Calculated properties

1. Zn<sub>5</sub>SSe<sub>3</sub>Te in P1: HSE calculated largest gap near E<sub>F</sub> 2.027 eV, calculated gap between the highest occupied and lowest unoccupied levels 2.027 eV
2. Si<sub>15</sub>C in Cmm2: MS0 calculated largest gap near E<sub>F</sub> 0.982 eV, calculated gap between the highest occupied and lowest unoccupied levels 0.982 eV
3. Sn<sub>2</sub>HfSiO<sub>6</sub> in R3, neutral Hf<sub>Si</sub> center, 40-atom cell: HSE calculated largest gap near E<sub>F</sub> 2.835 eV, calculated gap between the highest occupied and lowest unoccupied levels 2.835 eV
4. SSeTe2Zn4 in R3m, chlorine incorporated on the selenium sublattice (ClSe) (site 2 of 2), 1 out of 6: HSE calculated largest gap near E<sub>F</sub> 0.892 eV, calculated gap between the highest occupied and lowest unoccupied levels 0.000 eV
5. Rb<sub>2</sub>Se<sub>5</sub> in C2/m: HSE calculated largest gap near E<sub>F</sub> 1.620 eV, calculated gap between the highest occupied and lowest unoccupied levels 1.620 eV
6. MgHgZn2Te4 in P3m1, neutral Mg vacancy, 32-atom cell: GGA-PBEsol calculated largest gap near E<sub>F</sub> 0.645 eV, calculated gap between the highest occupied and lowest unoccupied levels 0.000 eV
7. CsAlCl4 in Pnma, neutral Al vacancy, 24-atom cell: DD-RSH-CAM (remark: doubtful: the cell, or its vacuum, may be too small for this result) calculated largest gap near E<sub>F</sub> 5.463 eV, calculated gap between the highest occupied and lowest unoccupied levels 5.463 eV
8. Cd<sub>2</sub>Zn<sub>4</sub>STe<sub>5</sub> in P1: HSE calculated largest gap near E<sub>F</sub> 1.786 eV, calculated gap between the highest occupied and lowest unoccupied levels 1.786 eV
9. AtCl<sub>3</sub> in Cmc2<sub>1</sub>, Br<sub>Cl</sub> center (site 3 of 3), 1 in 24: HSE06+D3(BJ) calculated largest gap near E<sub>F</sub> 2.347 eV, calculated gap between the highest occupied and lowest unoccupied levels 2.347 eV
10. CaAgAsO<sub>4</sub> in Cmcm, Si<sub>As</sub> center, 1 in 4: HSE calculated largest gap near E<sub>F</sub> 2.579 eV, calculated gap between the highest occupied and lowest unoccupied levels 0.000 eV, M<sub>tot</sub> per cell 1 μ_B, maximum spin magnetic moment on a single atom 0.131 μ_B
11. RbLiCrO<sub>4</sub> in P31c, Cl<sub>O</sub> center (5-fold site), 1 in 24: r²SCAN+rVV10 (remark: doubtful: the run may have ended in a false, metastable or unconverged electronic or spin state) calculated largest gap near E<sub>F</sub> 2.712 eV, calculated gap between the highest occupied and lowest unoccupied levels 0.000 eV
12. baddeleyite (zirconium(IV) oxide): DD-PBE0 calculated largest gap near E<sub>F</sub> 5.642 eV, calculated gap between the highest occupied and lowest unoccupied levels 5.642 eV; vs lab value: band gap = 5.83 eV (monoclinic, direct)
13. pyrochlore Sc<sub>2</sub>Mn<sub>2</sub>O<sub>7</sub>, Ti<sub>Sc</sub> center, 1 in 8: HSE calculated largest gap near E<sub>F</sub> 2.204 eV, calculated gap between the highest occupied and lowest unoccupied levels 0.000 eV, M<sub>tot</sub> per cell 25 μ_B, maximum spin magnetic moment on a single atom 3.273 μ_B
14. Ag<sub>2</sub>In<sub>2</sub>STe<sub>3</sub> in C2, O<sub>S</sub> center, 1 in 4: HSE calculated largest gap near E<sub>F</sub> 0.873 eV, calculated gap between the highest occupied and lowest unoccupied levels 0.873 eV
15. Mg2Cd3HgS6 in Cm: r²SCAN+rVV10 calculated largest gap near E<sub>F</sub> 1.663 eV, calculated gap between the highest occupied and lowest unoccupied levels 1.663 eV
16. K<sub>2</sub>AuSb in Cmcm: GW (G0W0@r²SCAN) calculated largest gap near E<sub>F</sub> 1.522 eV, calculated gap between the highest occupied and lowest unoccupied levels 1.522 eV
17. HfZr3S6Se2 in Cm, Bi substituting for Se (site 1 of 2), 12.5% Bi: mBEEF (remark: doubtful: the moment doesn't fit the electron count, so bands are partly filled on this k-mesh) calculated largest gap near E<sub>F</sub> 0.513 eV, calculated gap between the highest occupied and lowest unoccupied levels 0.000 eV
18. MgHg<sub>3</sub>Zn<sub>2</sub>S<sub>6</sub> in Cm: HSE calculated largest gap near E<sub>F</sub> 1.703 eV, calculated gap between the highest occupied and lowest unoccupied levels 1.703 eV
19. Mg3Zn4O7 in Imm2, Ca substituting for Mg (site 2 of 2), 1 in 6: r²SCAN calculated largest gap near E<sub>F</sub> 2.171 eV, calculated gap between the highest occupied and lowest unoccupied levels 2.171 eV
20. TiGeO4 in P21212, Sb substituting for Ge, 1 in 8: GGA-PBEsol calculated largest gap near E<sub>F</sub> 2.263 eV, calculated gap between the highest occupied and lowest unoccupied levels 0.000 eV
21. GaTaO4 in Pnc2, neutral Ga vacancy, 24-atom cell: HSE calculated largest gap near E<sub>F</sub> 2.735 eV, calculated gap between the highest occupied and lowest unoccupied levels 1.546 eV, M<sub>tot</sub> per cell 1.001 μ_B, maximum spin magnetic moment on a single atom 0.693 μ_B; vs lab value: undoped GaTaO4 (P2/c): band gap = 4.61 eV (powder, diffuse reflectance)
22. K<sub>4</sub>RhO<sub>5</sub> in I4, Fe<sub>Rh</sub> center, 1 in 4: HSE calculated largest gap near E<sub>F</sub> 1.518 eV, calculated gap between the highest occupied and lowest unoccupied levels 1.518 eV, maximum spin magnetic moment on a single atom 2.449 μ_B
23. Cd<sub>4</sub>ZnS<sub>4</sub>Se in Cm: PBEsol+U calculated largest gap near E<sub>F</sub> 1.019 eV, calculated gap between the highest occupied and lowest unoccupied levels 1.019 eV
24. 1T-hafnium(IV) sulfide, Bi<sub>S</sub> center, 1 in 18: r²SCAN+D3(BJ) calculated largest gap near E<sub>F</sub> 0.238 eV, calculated gap between the highest occupied and lowest unoccupied levels 0.000 eV; vs lab value: undoped HfS2 (1T octahedral layered, P-3m1): band gap = 1.96 eV
25. Ba2InGaO5 in Ima2, Hg substituting for Ga, 1 in 4: DSH (remark: doubtful: the k-mesh, or the interpolation on it, may be too coarse) calculated largest gap near E<sub>F</sub> 2.769 eV, calculated gap between the highest occupied and lowest unoccupied levels 0.969 eV
26. Ca<sub>4</sub>Te<sub>3</sub>Se in Pm-3m: HSE calculated largest gap near E<sub>F</sub> 2.462 eV, calculated gap between the highest occupied and lowest unoccupied levels 2.462 eV
27. Ga<sub>2</sub>Al<sub>3</sub>AsSb<sub>4</sub> in P1, Te<sub>Sb</sub> center (site 2 of 4), 1 in 12: GGA-PBEsol calculated largest gap near E<sub>F</sub> 0.341 eV, calculated gap between the highest occupied and lowest unoccupied levels 0.000 eV
28. SrPbTi<sub>2</sub>O<sub>6</sub> in C2/m, neutral V<sub>O</sub> center (site 1 of 6), 40-atom cell: GGA-PBEsol calculated largest gap near E<sub>F</sub> 1.990 eV, calculated gap between the highest occupied and lowest unoccupied levels 0.402 eV; vs lab value: Pb0.5Sr0.5TiO3 (alloy): optical gap = 3.55 eV (film)
29. Cd<sub>3</sub>S<sub>2</sub>Se in Immm: sX-LDA calculated largest gap near E<sub>F</sub> 0.491 eV, calculated gap between the highest occupied and lowest unoccupied levels 0.491 eV
30. 2H-BaNiO3 in P63/mmc, W substituting for Ni, 1 in 6: PBEsol+U calculated largest gap near E<sub>F</sub> 1.059 eV, calculated gap between the highest occupied and lowest unoccupied levels 1.059 eV
31. In<sub>4</sub>P<sub>3</sub>Sb in Pmm2, neutral In<sub>Sb</sub> center, 32-atom cell: HSE calculated largest gap near E<sub>F</sub> 0.341 eV, calculated gap between the highest occupied and lowest unoccupied levels 0.341 eV
32. LaLu<sub>2</sub>TaO<sub>7</sub> in Cmcm: HISS calculated largest gap near E<sub>F</sub> 6.000 eV, calculated gap between the highest occupied and lowest unoccupied levels 6.000 eV